First-principles data

HSE gives a slab model of the (010) surface of Cu1 P4 (about 7 Å thick, with Sb for the outermost P) an average DOS within approximately ±0.2 eV of the Fermi level of 0.333 states/eV per atom.
r²SCAN gives cubic Co1 Ga1 Mn1 Ti1 (F-43m, No. 216) (remark: doubtful) a cell length a of 6.003 Å.
HSE gives trirutile Ta2VO6 (100) (7.1 Å film) (remark: not the ground state) a calculated band-gap energy of 1.33 eV.
SevenNet-l3i5 (machine-learned potential) gives monoclinic Ni5 V1 (C2/m, No. 12) an average volume per atom of 10.9 Å3/atom.
r²SCAN gives rhombohedral Al3 Cu1 Ti4 (11-20) (R3m, No. 160) (5.7 Å film) (remark: doubtful: the cells may differ in a second way, such as a distortion that only some of them made, so their differences needn't come from the stated change) a vacuum work function of 3.63 eV.
r²SCAN+SOC gives neutral antisite In on the Bi sublattice in tetragonal Bi2 In9 Sn1 (P4/mmm, No. 123) (24-atom cell, from the pure elements) (remark: doubtful: it includes the strain energy of another functional's geometry) a defect formation enthalpy ΔH_f of -0.29 eV.
r²SCAN predicts that Bi at the Sn position (site 2 of 3) in hexagonal Ca1 Nb6 Sn6 (P6/mmm, No. 191) (1 in 18) has a substitution energy of 0.33 eV.
HSE predicts that triclinic Cd1 Pb3 S1 Se3 (P1, No. 1) has a calculated largest E_g near the Fermi energy of 1.244 eV and a calculated electronic gap between occupied and empty levels of 1.244 eV.
r²SCAN+D3(BJ) gives Re at the Ge position in tetragonal Ge1 O8 Zr3 (I-42m, No. 121) (1 in 4) a total spin moment per cell of 1 μB.
r²SCAN predicts that a slab model of the (110) surface of Ti3 W2 Zn1 (about 9 Å thick, with V for the outermost Ti) (remark: doubtful) has an average DOS within approximately ±0.2 eV of the Fermi level of 0.886 states/eV per atom, a spin polarization near the Fermi level of 5.10 % and a largest on-site spin moment of 1.811 μB.
r²SCAN+D3(BJ) predicts that Sn substituting for As (site 1 of 2) in In3As2Sb (P63mc) (1 in 12) has a substitution energy of 1.26 eV.
GGA-PBEsol predicts that hexagonal Ag2 Al1 Ba1 (10-10) (P63/mmc, No. 194) (4.0 Å film) has a vacuum work function of 3.51 eV.
r²SCAN gives a neutral missing Pd atom in hexagonal Pd1 Sn1 U1 (P63/mmc, No. 194) (36-atom cell, from the pure elements) a defect formation enthalpy ΔH_f of 1.62 eV.
HSE predicts that tetragonal Pb2 S1 Se3 Sn2 (110) (P4mm, No. 99) (9.0 Å film) has an E_vac − E_VBM of 4.37 eV.
PBEsol+D3 predicts that Ga at the Si position in monoclinic Ge1 Lu2 O7 Si1 (Cm, No. 8) (1 in 4) has a total spin moment per cell of 0.999 μB and a largest on-site spin moment of 0.598 μB.
Experiment gives undoped PtS2 (P-3m1) a band gap of 0.7 eV (powder, quoted from Hulliger). BEEF-vdW predicts that Pd at the Pt position in 1T-PtS2 (16.7% Pd) (remark: doubtful: it relaxed to a cell whose proportions differ from the given one's by over 8%) has a calculated largest E_g near the Fermi energy of 1.102 eV and a calculated electronic gap between occupied and empty levels of 1.102 eV.